Simulation summary

crystal	space group	system	theory	remark	result	experiment
Ga2Al2GeO8	C2/m	+1.2% uniaxial strain along [001]	DFT-PBE	-	length of lattice vector a 12.28 Å; unit cell dimension b 2.998 Å; cell parameter along the c axis 9.494 Å; mass density 4.590 g cm⁻³; avg. NN distance rNN 1.827 Å; shortest O–X distance (X in the first shell) 1.768 Å	-
β-GaS	P63/mmc	+4.5% biaxial strain in the (0001) plane, other dimensions held	PET-OMAD-S+D3(BJ) (machine-learned potential)	-	lowest zone-center optical phonon frequency (negative if imaginary) 22.82 cm^-1	-
YAlO3	R32	-	r2SCAN+rVV10	-	conduction-band effective mass 0.53 m₀	-
wurtzite ZnO	P63mc	+2% uniaxial strain along [0001]	DFT-PBEsol	doubtful	mean clamped-ion dielectric constant 5.888	unstrained ZnO (wurtzite, P63mc): electronic permittivity 3.7 (298 K)
AuSbV2O7	C2, No. 5	+3% (001) biaxial strain, out-of-plane dimension fixed	DFT-PBEsol	doubtful	mh* (harmonic average over directions) 1.801 m₀	-
PtNi4Ge	P-6m2, No. 187	-	MACE-MPA-0 (machine-learned potential)	-	lowest zone-center optical phonon frequency (negative if imaginary) -32.14 cm^-1	-
YLa5O9	R3, No. 146	(0001)-plane biaxial strain: +3.6%	DFT (r2SCAN)	-	mh* (harmonic average over directions) 2.056 m₀	-
ZnNaCO3F	P-6m2, No. 187	-	DFT-PBE	-	V/N 11.8 Å^3/atom	-
GaScO3	R3c, No. 161	-	DFT-PBE	-	mass density 4.902 g cm⁻³; avg. NN distance rNN 1.980 Å; length of lattice vector a 5.229 Å; cell parameter along the c axis 13.96 Å; mean Sc-site bond distance (CN = 6) 2.133 Å	-
SiO2	C222_1, No. 20	-	non-SCC DFTB (tight binding)	-	V/N 13.9 Å^3/atom	volume 15.08 Å³/atom (diffraction)
SnGeSSe	Pm, No. 6	(001)-plane biaxial strain: -1%	HSE06@PBE	-	calculated Eg (direct) 1.013 eV	-
MgLi2Si2O6	R-3, No. 148	-	DFT-PBE	-	V/N 10.5 Å^3/atom	-
Sn4AgAuNi4	Pm, No. 6	-	vdW-DF-cx	doubtful: it includes the strain energy of another functional's geometry	E_f -0.20 eV per atom	-
InS	P-6m2, No. 187	+3% (0001) biaxial strain, out-of-plane dimension fixed	PET-MAD-S 1.6+D3(BJ) (machine-learned potential)	without LO-TO splitting	highest Γ-point phonon frequency 279 cm^-1	unstrained InS (Pnnm): highest zone-centre phonon 317.6 cm⁻¹ (single crystal, 300 K, Raman scattering)
Bi2Mg2Ba	P-3m1, No. 164	-	WC	doubtful: it includes the strain energy of another functional's geometry	E_f -0.66 eV per atom	-
AlCoRhTi	Pmmm, No. 47	-	DFT-PBEsol	-	V/N 13.0 Å^3/atom	-
thortveitite-type Mg2As2O7	C2/m	-3% biaxial strain in the (010) plane	PET-OMat-S (machine-learned potential)	-	lowest zone-center optical phonon frequency (negative if imaginary) -103.2 cm^-1	-
NbAs	I41md	-	DFT (r2SCAN)	-	V/N 17.6 Å^3/atom	volume 17.39 Å³/atom (diffraction)
Co2MoTiSi2	Pmc2_1, No. 26	-	SevenNet-0 (machine-learned potential)	-	V/N 12.9 Å^3/atom	-
RuSnBa2O6	P4/mmm, No. 123	-	r2SCAN+rVV10	-	average DOS within approximately ±0.2 eV of the Fermi level 0.189 states/eV per atom; spin polarization near the Fermi level -68.85 %; maximum local spin moment 1.607 Bohr magnetons	-
B5P3As2	R3m, No. 160	(0001)-plane biaxial strain: +1%	DFT (LDA)	-	V/N 12.3 Å^3/atom	-
Ti2ZrPb3O9	Cmmm, No. 65	-	DFT-PBEsol	-	calculated VBM–CBM gap 2.02 eV	-
Zn2Mg2SeTe3	Fmm2, No. 42	uniaxially strained by -0.5% along [100]	DFT (r2SCAN)	-	length of lattice vector a 8.622 Å; unit cell dimension b 8.724 Å; cell parameter along the c axis 12.44 Å; mass density 4.551 g cm⁻³; avg. NN distance rNN 2.581 Å; shortest Zn–X distance (X in the first shell) 2.505 Å	-
GeS	R3m	-3% biaxial strain in the (0001) plane, other dimensions held	DFT (LDA)	-	lowest zone-center optical phonon frequency (negative if imaginary) 109.5 cm^-1	-
Ge2Sn3O10	Cmmm, No. 65	-	DFT (r2SCAN)	-	conduction-band effective mass 0.22 m₀	-
alpha-Ta2C	P-3m1	-1.5% biaxial strain in the (0001) plane	DFT-PBEsol	without LO-TO splitting	highest Γ-point phonon frequency 686 cm^-1	-
Pb2MgS2Se	P-3m1	+2% biaxial strain in the (0001) plane	PBE0	-	calculated Eg (direct) 1.819 eV	-
VCoSnO4	Imma, No. 74	-	PBE+U	-	magnetization M 0.01 μB per atom	-
NbTaLi2O6	R-3, No. 148	-	DFT (LDA)	-	C13 114.9 GPa; C33 299.0 GPa; C44 115.3 GPa; νH 0.235; polycrystalline P-wave velocity 6.922 km s⁻¹; shear sound speed (polycrystalline) 4.072 km s⁻¹	-
Al2NP	P3m1	-	DFT-PBEsol	-	mass density 2.749 g cm⁻³; avg. NN distance rNN 2.025 Å; length of lattice vector a 3.458 Å; cell parameter along the c axis 5.771 Å; mean radius of the first coordination shell around the aluminum site 2.014 Å	-
ZrNbSi2O8	I-4m2, No. 119	-	DFT-PBEsol	-	average DOS within approximately ±0.4 eV of the Fermi level 0.238 states/eV per atom	-
MgZn5O6	R3	-	DFT-PBEsol	-	E_f -1.70 eV per atom	-